Simulation summary

Measurements on In0.8Ga0.2N (alloy, P63mc) find a band gap of 0.98 eV (film, 10 K, photoluminescence). r2SCAN predicts that ordered In$_{0.8}$Ga$_{0.2}$N [I-4, tetragonal] has a theoretical band gap of 0.20 eV.

TASK gives Zn4GeSiS4 [R3m] a theoretical band gap of 2.14 eV.

HSE06 gives Zn(OH)$_2$·H$_2$O [R3, rhombohedral] a theoretical band gap of 5.49 eV.

HSE06+D3 predicts that NbMgTe$_2$Cl [P3m1, trigonal] has a theoretical band gap of 1.13 eV.

r2SCAN+rVV10 predicts that Sn$_3$Ca$_9$Si$_4$O$_{16}$I$_8$ [P1, triclinic] has a theoretical band gap of 3.86 eV.

r2SCAN predicts that OsReB$_4$ [Pmma, orthorhombic] has a theoretical band gap of 0.00 eV.

r2SCAN gives BSO4F [P3] a theoretical band gap of 7.64 eV.

HSE06 predicts that NbAlCaO$_5$ [Cc, monoclinic] has a theoretical band gap of 4.85 eV.

HSE06 predicts that BaS$_2$O$_6$ [Pa-3, cubic] has a theoretical band gap of 7.74 eV.

GW (G₀W₀@r2SCAN) predicts that InAl2BiSb2 [I-4m2, no. 119] (start: r²SCAN) has a theoretical band gap of 1.02 eV.

r2SCAN gives Mg$_2$SrF$_6$ [Pnma, orthorhombic] a theoretical band gap of 7.90 eV.

As measured, V2O5 (Pmmn) has a band gap of 2.4 eV. HSE06 predicts that V$_2$O$_5$ (vanadia) [Fdd2, orthorhombic] has a theoretical band gap of 4.17 eV.